Calculated properties

HSE06 gives Be₂Cd₃STe₄ in Imm2, no. 44 a calculated electronic band gap of 1.80 eV. PBEsol predicts that Sr₂AlO₃H in I4mm, no. 107 (pressurized to 3 GPa) has a calculated electronic band gap of 3.76 eV. r²SCAN predicts that MgV₂O₆ in C2/m, no. 12 (-3.6% uniaxial deformation along [100], cell otherwise fixed) (remark: doubtful: a label or description may not fit the structure that was computed) has a calculated electronic band gap of 3.11 eV. HSE06 gives V₄GaGe in P4/mmm, no. 123 (+2% (001) biaxial strain) a calculated electronic band gap of 0.00 eV. PBEsol+DMFT predicts that Ni₂AuSn₂ in P3m1, no. 156 (pressurized to 3 GPa) has a calculated electronic band gap of 0.00 eV. LDA gives PbHgSeTe in P3m1 (on the lattice of CdHgSeTe) (remark: doubtful: a control may not isolate what it is meant to, or may not be quite as described) a calculated electronic band gap of 0.00 eV. HSEsol predicts that RuB2-type OsB₂ (-1% (001) biaxial strain) has a calculated electronic band gap of 0.00 eV. In the lab, unstrained OsB2 (Pmmn) shows a band gap of 0 eV (a metal, no gap). r²SCAN predicts that ordered In₀.₇₅Al₀.₂₅P₀.₇₅As₀.₂₅ in Cm, no. 8 has a calculated electronic band gap of 1.21 eV. vdW-DF3-opt2 gives KAuS in Cmcm, no. 63 a calculated electronic band gap of 2.04 eV. DD-r2SCANH predicts that La2Al2Se3S in Cm has a calculated electronic band gap of 0.82 eV. HSE06 gives WAlO₄ in Cmmm, no. 65 (uniaxial strain ∥ [001]: -1.5%) a calculated electronic band gap of 0.00 eV. RS-DDH predicts that SnSi₅C₆ in C222, no. 21 has a calculated electronic band gap of 2.25 eV. HSE06 predicts that BeCdSe₂ in Cm, no. 8 (pressurized to 1 GPa) has a calculated electronic band gap of 2.52 eV. HSE06 gives La₂HfZrO₇ in Cm, no. 8 (pressurized to 10 GPa) a calculated electronic band gap of 4.61 eV. HSE06 gives MgNbPd6 in P4/mmm a calculated electronic band gap of 0.00 eV. HSE06 gives ordered KNa₀.₅Li₀.₅Se in P4̄m2, no. 115 (at the lattice parameters of K₂NaLiS₂) a calculated electronic band gap of 3.89 eV. HSE06 predicts that Ta2V5 in I4/mmm (on the lattice of Ta2Nb5) has a calculated electronic band gap of 0.00 eV. r2SCANh predicts that ordered Mg₀.₈Zn₀.₂O in I4/mmm, no. 139 has a calculated electronic band gap of 4.44 eV. TM predicts that A15 Ti₃Pt (+1.5% [001]/[110] shear strain) has a calculated electronic band gap of 0.00 eV. In the lab, unstrained Ti3Pt (A15, Pm-3n) shows a band gap of 0 eV (a metal, no gap). r2SCAN+rVV10 predicts that Mo2SSeTe2 in R3m (+2.4% biaxial strain in the (0001) plane, other dimensions held) has a calculated electronic band gap of 0.21 eV. HSE06+D3 gives TaNb₂Se₆H₃ in Cm, no. 8 a calculated electronic band gap of 2.13 eV. rSCAN gives Ti₂Si in Immm, no. 71 a calculated electronic band gap of 0.00 eV. HSE06 gives Ba₂ScBiO₆ in Fm3̄m, no. 225 a calculated electronic band gap of 3.46 eV. HISS predicts that AlB2-type ScB2 in P6/mmm has a calculated electronic band gap of 0.00 eV. In experiments on ScB2 (P6/mmm), the band gap is 0 eV (a metal, no gap). PBEsol predicts that SrHN in Pnma has a calculated electronic band gap of 1.94 eV. HSE06+D3 gives P₂SSe₂ in R3̄m, no. 166 (at the lattice parameters of As₂SSe₂) a calculated electronic band gap of 0.39 eV. LDA gives Y₃GaSe₂ in Immm, no. 71 (+2% (001) biaxial strain) a calculated electronic band gap of 0.00 eV. LDA predicts that CuY₃N₂S₂ in P4̄m2, no. 115 has a calculated electronic band gap of 0.72 eV. PBEsol gives CdY₃C in Pm3̄m, no. 221 (at the lattice parameters of MgY₃C) a calculated electronic band gap of 0.00 eV. HSE06 gives Ti₂Li in I4/mmm, no. 139 (at the lattice parameters of Ti₂Ag) a calculated electronic band gap of 0.00 eV. sX-LDA predicts that TiNbMo₆ in Amm2, no. 38 has a calculated electronic band gap of 0.00 eV. HSE06 predicts that ZrZnSb2 in Amm2 has a calculated electronic band gap of 0.00 eV.